Calculated properties

DFT-PBE gives tetragonal WSi2 (space group I4/mmm) a unit-cell parameter a of 3.232 Å, a c-axis lattice parameter of 7.875 Å, a theoretical density of 9.690 g cm⁻³, an average distance from each atom to its closest neighbor of 2.614 Å and an average distance between Si and its 10 nearest neighbours of 2.634 Å. Experimentally, it has a = 3.212, c = 7.88 Å (tetragonal) and a density of 9870 kg/m³ (C11b).
DFT-r2SCAN predicts that a Cd_In center in Na3InO2 (space group Pmmm) (1 out of 4) has a unit-cell parameter a of 3.385 Å, a lattice constant b of 4.409 Å, a c-axis lattice parameter of 6.861 Å, a doped-site bond distance d_avg, averaged over the 2 nearest neighbours of 2.008 Å and a change in cell volume per atom of 0.401 %.
DFT-PBE gives a sheet of HfZrPtS6 a unit-cell parameter a of 6.175 Å and a distance between the outermost atomic planes of 2.903 Å.
r²SCAN+rVV10 gives Fe substituting for Nb in NbMoSe3Te (space group P3m1) (1 in 4) a unit-cell parameter a of 3.408 Å, a c-axis lattice parameter of 13.28 Å, a doped-site bond distance d_avg, averaged over the 6 nearest neighbours of 2.543 Å and a change in cell volume per atom of -1.706 %.
DFT-PBEsol predicts that CaPbTe2 (space group R-3m) has a unit-cell parameter a of 4.507 Å, a c-axis lattice parameter of 22.26 Å, a theoretical density of 6.391 g cm⁻³, an average distance from each atom to its closest neighbor of 3.180 Å and a minimum distance between any two atoms of 3.163 Å.
PBE+D3(BJ) predicts that a Sb_Se center (site 3 of 5) in Pt3TeSe5 (space group P3m1) (1 out of 20) has a unit-cell parameter a of 3.831 Å, a c-axis lattice parameter of 14.57 Å, a doped-site bond distance d_avg, averaged over the 3 nearest neighbours of 2.673 Å and a change in cell volume per atom of 0.608 %.
DFT-PBE predicts that Cu3Au-type Pt3V has a unit-cell parameter a of 3.914 Å. Measurements on Pt3V (Pm-3m) find a = 3.879 Å (diffraction).
DFT-PBEsol gives MoTiZrSi6 (space group P2) a unit-cell parameter a of 4.755 Å, a lattice constant b of 6.573 Å and a c-axis lattice parameter of 4.759 Å.
DFT-r2SCAN gives SrH2 (space group Fm-3m) a unit-cell parameter a of 5.860 Å.
DFT-PBE predicts that SrMgSeTe (space group R3m) has a unit-cell parameter a of 4.334 Å and a c-axis lattice parameter of 21.28 Å.
PBE+D3(BJ) gives BiSb3Te6 (space group Cm) a unit-cell parameter a of 20.12 Å, a lattice constant b of 4.300 Å, a c-axis lattice parameter of 7.457 Å, a theoretical density of 6.950 g cm⁻³, an average distance from each atom to its closest neighbor of 3.036 Å and a β (conventional cell) of 97.05 °.
rev-vdW-DF2 predicts that SnO (space group Pmn21) has a unit-cell parameter a of 3.365 Å, a lattice constant b of 5.862 Å, a c-axis lattice parameter of 3.859 Å, a theoretical density of 5.877 g cm⁻³, an average distance from each atom to its closest neighbor of 2.149 Å and an average layer-to-layer distance of 5.862 Å. When SnO (tP4, P4/nmm) is measured, the density is 6.45 g/cm³.